formula, space group, system, method, remark, result, expt.
BaCaZr2O6, "Fm-3m, no. 225", -, rigid-ion Morse (force field), -, lowest ω_opt(Γ) (< 0 if imaginary) -150.9 cm-1, -
KCu4As2, "R-3m, no. 166", (0001) in-plane biaxial strain of +3%, PET-OMAD-S (machine-learned potential), -, strain energy Es 17.32 meV/atom; mean in-plane stress σ∥ (positive = tensile) 5.042 GPa, -
WNi, "R-3m, no. 166", -, SevenNet-l3i5 (machine-learned potential), -, lowest ω_opt(Γ) (< 0 if imaginary) 74.11 cm-1, -
SiZrN2, "P4/mmm, no. 123", -, rev-vdW-DF2, -, lowest ω_opt(Γ) (< 0 if imaginary) -358.3 cm-1, -
WMoCSi, "P3m1, no. 156", -, GGA-PBEsol, -, lowest ω_opt(Γ) (< 0 if imaginary) 168.6 cm-1, -
LiVOS, P3m1, -, LDA, doubtful, density of states within about 0.2 eV of the Fermi energy 0.291 states/eV per atom, -
cubic CoGe, -, 20 GPa, GGA-PBE, -, calculated electronic band gap 0.00 eV, "CoGe (P213) at ambient pressure: band gap = 0 eV (metallic, no gap)"
ordered Ge0.125Si0.875, "Pmm2, no. 25", -, HSE, -, calculated minimum direct band gap 1.256 eV, -